PBE+D3 gives a two-dimensional crystal of SnGeSe₄ (space group C2/m, no. 12) (2 monolayers) an ionization energy of 5.69 eV.

PBE+D3(BJ) predicts that a two-dimensional crystal of GeSSe (space group P3m1, no. 156) (2 monolayers) has a mean distance to the nearest neighbour of 2.480 Å, a height between the outermost atoms of 8.734 Å and a mean spacing of the layers of 5.828 Å.

GGA-PBEsol gives Al3In5P2As2Sb4 (space group Cm) a formation energy of -0.15 eV per atom.

GGA-PBE predicts that the (001) face of reidite (zirconium orthosilicate) (slab thickness = 5.2 Å) (remark: doubtful: it includes the strain energy of another functional's geometry) has a surface energy of 0.84 J/m².

GGA-PBE gives AuCoMoTi (space group P4mm, no. 99) a lowest optical phonon at the zone centre (negative if imaginary) of 112.7 cm⁻¹.

GGA-PBE gives a neutral missing Ga atom (site 1 of 2) in AlGa₂ScO₆ (space group R3, no. 146) (40-atom cell, μi = μi(pure element)) a formation energy of 8.24 eV.

GGA-PBEsol gives a two-dimensional crystal of Ti₂SnZrSe₈ a theoretical band gap of 0.00 eV.

LDA predicts that the (110) surface of LiSn (space group P2/m) (8.1 Å film) (remark: doubtful: it includes the strain energy of another functional's geometry) has a surface energy of 0.64 J/m².

PET-OMat-S (machine-learned potential) gives the (10-10) face of Al₅Mo (space group P6₃22, no. 182) (slab thickness = 12.8 Å) a surface energy of 1.91 J/m².

GGA-PBEsol gives In substituting for Si in zinc-blende SiGe (space group F-43m, no. 216) (1 out of 16) a theoretical widest gap near the Fermi level of 0.354 eV and a theoretical gap between filled and empty levels of 0.000 eV. When Si0.5Ge0.5 (alloy, amorphous) is measured, the optical gap is 1.43 eV (film, hydrogenated a-Si,Ge:H, about 50 at.% Ge, magnetron sputtered, Tauc plot).

rVV10 gives B on a lattice site (site 1 of 2) in graphite (carbon) (space group P6₃/mmc, no. 194) (+3% (0001) epitaxial strain, dopant fraction 1/48) a lattice constant a of 2.544 Å, a lattice constant c of 6.787 Å, a mean distance from the doped site to its 3 nearest neighbours of 1.535 Å and a change in volume per atom of 0.643 %.

Stillinger-Weber (force field) predicts that Zn5Se4Te (space group R3m) has a shear modulus (Hill average) of 31.46 GPa, a Young's modulus (Hill average) of 82.74 GPa, a Poisson's ratio (Hill average) of 0.315, a longitudinal speed of sound in a polycrystal of 4.675 km/s, a transverse speed of sound in a polycrystal of 2.431 km/s and an elastic Debye temperature of 280.7 K.

LDA gives the (010) face of AlIn₂PAs₂ (space group Cm, no. 8) (slab thickness = 4.2 Å) an electron affinity of 3.76 eV.

GGA-PBE predicts that Zn₃Hg₂S₄Se (space group R3m, no. 160) has an electron effective mass of 0.10 electron masses.

GGA-PBEsol predicts that In₂SeS (space group Pmn2₁, no. 31) has a static dielectric constant of 20.8.

PBE+D3(BJ) gives the (001) face of LiF (lithium fluoride) (slab thickness = 9.8 Å) an electron affinity of 0.61 eV. As measured, LiF (Fm-3m) has an electron affinity of 1 eV (nanostructure, 15 nm nanocrystalline film on Si(001), not epitaxial, (e).

HSE03 predicts that N substituting for O (site 5 of 6) in MoW₃O₁₂ (space group P4mm, no. 99) (doped with 4.17% nitrogen) has a theoretical widest gap near the Fermi level of 0.551 eV, a theoretical gap between filled and empty levels of 0.321 eV, a net spin moment of the cell of 1 μB and a largest spin moment on one atom of 0.417 μB.

r2SCAN+rVV10 predicts that Hf₂CSn MAX phase (remark: doubtful) has a density of states within about 0.4 eV of the Fermi level of 0.337 states/eV per atom.

r²SCAN gives a neutral missing N atom in willemite-II silicon nitride (28 atoms per supercell) a mean outward shift of the defect site's first shell of neighbours of -0.049 Å and a largest shift of a host atom of 0.071 Å.

RPBE gives LiBiO3 (space group R-3c) a theoretical widest gap near the Fermi level of 1.853 eV and a theoretical gap between filled and empty levels of 0.459 eV. Measurements on LiBiO3 (Pccn) find an optical gap of 1.8 eV (diffuse reflectance).

PBE+D3(BJ) gives a two-dimensional crystal of Ti₂N₂FBr (space group Pmm2, no. 25) (2 monolayers) a cleavage energy of 0.34 J/m².

GGA-PBEsol gives aurostibite (gold diantimonide) a density of states within about 0.4 eV of the Fermi level of 0.437 states/eV per atom.

GGA-PBEsol predicts that a neutral missing Ru atom in SrRuO₃ (SRO) (space group Cmcm, no. 63) (30 atoms per supercell) has a density of states within about 0.4 eV of the Fermi level of 0.696 states/eV per atom.

MS2 predicts that Ga substituting for Si (9-fold site) in HfReSi (space group P-62m) (16.7% Ga) has a density of states within about 0.4 eV of the Fermi level of 0.406 states/eV per atom.

LDA gives the (110) face of zinc-blende SiSn (H-terminated 6.4 Å slab) an electron affinity of 3.21 eV.

LDA gives Co substituting for Pd (site 1 of 2) in Ni₄Pd₃Ge₄Si (space group Fmm2, no. 42) (1 out of 6) (remark: doubtful: the average over energy may be far from the value at the Fermi level itself, and can even change the other way) a density of states within about 0.4 eV of the Fermi level of 0.515 states/eV per atom.

HSE06@PBE predicts that K4SeTe (space group R-3m) has a theoretical smallest direct gap of 2.808 eV.

PET-OMAD-S (machine-learned potential) gives YSc2AlN4 (space group C2/m) a lowest optical phonon at the zone centre (negative if imaginary) of -43.97 cm⁻¹.

GGA-PBE gives the (11-20) face of PbSrF₄ (space group R-3m, no. 166) (slab thickness = 8.4 Å) an ionization energy of 6.37 eV.

GGA-PBE gives Cl substituting for O (next to 4 Zn) in Zn₂CdO₃ (space group P6₃mc, no. 186) (1 out of 18) a theoretical gap between filled and empty levels of 0.000 eV.

MACE-MPA-0 (machine-learned potential) gives Ni₂Si (dinickel silicide) (space group P-62m, no. 189) a volume of 11.0 Å³ per atom. Measurements on Ni2Si (P63/mmc) find a volume of 10.22 Å³/atom (diffraction).

GGA-PBE predicts that the (001) face of tetragonal molybdenum dioxide (slab thickness = 7.9 Å) has a work function of 4.13 eV. Measurements on MoO2 (P21/c) find a work function of 5.9 eV (photoemission spectroscopy).